## orthorhombic Ta3Nb3Pt2 [#25]
HSE06 results
volume: 17.1 Å³/atom

## zinc-blende CdO, pressure: 6 GPa
PET-OMat-S (machine-learned potential) results
volume: 16.1 Å³/atom
expt.: CdO (Fm-3m) at ambient pressure: volume 12.94 Å³/atom (diffraction)